DFT results

## In3Sb2As (#139), [110] axis strained uniaxially by +1.6%
GGA-PBEsol results
volume: 26.0 Å³/atom

## PtTe2 (P-3m1), +2% biaxial strain in the (0001) plane
r2SCAN meta-GGA results
volume: 26.1 Å³/atom
experimental value: unstrained PtTe2 (P-3m1): volume 24.43 Å³/atom (diffraction)

## Co8Al (I4/mmm), no spin
GGA-PBEsol results
volume: 10.2 Å³/atom

## gamma''-NbNi3, [001] axis strained uniaxially by -1%
PET-OMat-S (machine-learned potential) results
volume: 12.4 Å³/atom
experimental value: unstrained NbNi3 (I4/mmm): volume 12.14 Å³/atom (diffraction)